r²SCAN50 run on BiBrTe [P6_3mc] finished: calculated Eg^dir = 3.566 eV; vs measured: BiBrTe (P3m1): smallest direct gap = 0.5 eV (295 K, absorption edge)
HSE06 run on Ag2Cl6InNa [R3], (0001) in-plane biaxial strain of -4.5%, no out-of-plane cell relaxation finished: calculated Eg^dir = 3.468 eV
PBEsol run on Bi2S3 [P-42_1c] finished: calculated Eg^dir = 1.016 eV; vs measured: Bi2S3 (Pnma): smallest direct gap = 1.7 eV (electrodeposited film)
HSE06 run on AgCr2O8Sc [I-4m2], at 7.5 GPa finished: calculated Eg^dir = 1.687 eV
r2SCAN run on GaNaO2 [R-3m], in the CuGaO2 lattice finished: calculated Eg^dir = 2.604 eV
vdW-DF3-opt2 run on Al3GaInN5 [R3m], (0001) in-plane biaxial strain of +3%, no out-of-plane cell relaxation finished: calculated Eg^dir = 1.228 eV
M06-SX run on KP3 [I4/mcm] finished: calculated Eg^dir = 1.994 eV
B1WC run on Mg3O4Zn [P4/mmm], -4.5% [100] uniaxial strain finished: calculated Eg^dir = 5.043 eV
r²SCAN+D3(BJ) run on HfSSe [P3m1], at 1.5 GPa finished: calculated Eg^dir = 1.314 eV
LAK run on Si [C2/m], biaxially strained by +3% in the (001) plane finished: calculated Eg^dir = 0.646 eV; vs measured: unstrained Si (diamond, Fd-3m): smallest direct gap = 3.4 eV (approximate)
mTASK run on α-cristobalite O2Si [P4_12_12], biaxially strained by -0.5% in the (001) plane finished: calculated Eg^dir = 9.390 eV; vs measured: unstrained O2Si (P42/mnm): optical gap = 8.75 eV (single crystal, 290 K, optical absorption threshold)
PBEsol run on Cs3NbSeTe3 [R3m] finished: calculated Eg^dir = 1.411 eV